| Crystal | Symmetry | System | Functional | Remark | Result | lab value |
|---|---|---|---|---|---|---|
| Li2NbOsO6 | R3 | -1.6% biaxial strain in the (0001) plane | PBEsol | - | computed bandgap energy 0.00 eV | - |
| Al3GaSb2As2 | Fmm2 | - | r²SCAN+rVV10 | doubtful | effective mass of electrons 0.16 m_e | - |
| 2H Cu3Al martensite | - | - | PBEsol | - | volume 11.9 Å^3/atom | - |
| SnGeTe2 | No. 12 | C2/m atomic arrangement | PET-MAD-S 1.6 (machine-learned potential) | - | volume 29.8 Å^3/atom | - |
| SbAgSn2Al2 | No. 187 | - | PBE | - | volume 23.0 Å^3/atom | - |
| Mn2AlAs (manganese aluminum arsenide) | No. 4 | - | PBE | - | volume 13.4 Å^3/atom | - |
| GaAs (gallium arsenide) | No. 186 | using the GaP cell parameters | HSE06 | - | computed bandgap energy 1.82 eV | unstrained GaAs (phase not stated): band gap = 1.42 eV (crystalline material) |
| KEuAu2As2 (potassium europium gold arsenide) | No. 164 | - | PBEsol | - | formation energy from the elements -0.69 eV/atom | - |
| Cd2SSe | No. 24 | +1% isotropic strain within the (001) plane | HSE06@PBE | - | computed bandgap energy 1.52 eV | - |
| Si2GeO6 | No. 21 | at 20 GPa | LDA | - | computed bandgap energy 2.91 eV | - |
| CrMnV2O8 (chromium manganese vanadium oxide) | No. 12 | ε_biax = +1% in the (001) plane, all other strains zero | LDA | - | spin polarisation in the vicinity of the Fermi level 40.95 %; maximum local spin moment 3.387 μB; strain-induced change in total energy 1.532 meV/atom; mean biaxial stress (tension positive) 2.766 GPa | - |
| cubic LaFeO3 | No. 221 | - | PBEsol | - | DOS within ~0.2 eV of E_F 0.481 states/eV per atom; spin polarisation in the vicinity of the Fermi level -62.82 % | - |
| L11 NiCu | R-3m | - | LDA | doubtful | DOS within ~0.2 eV of E_F 0.845 states/eV per atom | - |
| Ga3SbTe6 | - | sheet | HSE06 | - | computed smallest valence-to-conduction band gap at the same k-point 0.887 eV | - |
| kappa-Fe3AlC | - | - | LDA | - | net magnetization 0.29 μ_B/atom | - |
| HfPtSe2Te2 | No. 10 | - | r2SCAN | - | a 6.447 Å; b lattice parameter 3.863 Å; lattice parameter c 6.503 Å; density 8.067 g/cc; nearest-neighbor distance averaged over all atoms 2.642 Å; conventional unit cell angle β 90.57 deg | - |
| Bi4S3Te3 | - | sheet, +3% uniaxial strain in its plane, at right angles to a shortest lattice vector, other dimensions held | LDA | - | effective mass of electrons 0.11 m_e | - |
| stannite CuZn2GaSe4 | - | - | PET-OMat-S (machine-learned potential) | - | volume 23.1 Å^3/atom | - |
| InSb (indium antimonide) | No. 194 | - | PBEsol | - | volume 27.8 Å^3/atom | InSb (F-43m): volume = 33.85 Å³/atom (diffraction) |
| NiCu2Ti intermetallic | No. 216 | - | SevenNet-0 (machine-learned potential) | - | elastic modulus C11 140.6 GPa; elastic modulus C12 151.9 GPa; elastic modulus C44 33.47 GPa | - |
| h-BN | - | -1% isotropic strain within the (0001) plane | rev-vdW-DF2 | - | strain-induced change in total energy 6.386 meV/atom; mean biaxial stress (tension positive) -11.38 GPa | - |
| SrZrO2I2 | No. 99 | - | GW (G₀W₀@PBE) | - | computed smallest valence-to-conduction band gap at the same k-point 3.533 eV | - |
| AlYO3 (aluminum yttrium oxide) | No. 156 | - | LDA | - | static dielectric constant ε_0 14.0 | AlYO3 (Pnma): static permittivity = 15.7 (at 10 GHz) |
| Rh5B4 | P63/mmc | at 4 GPa | PET-OMat-S (machine-learned potential) | - | volume 10.8 Å^3/atom | Rh5B4 (P63/mmc) at ambient pressure: volume = 10.72 Å³/atom (diffraction) |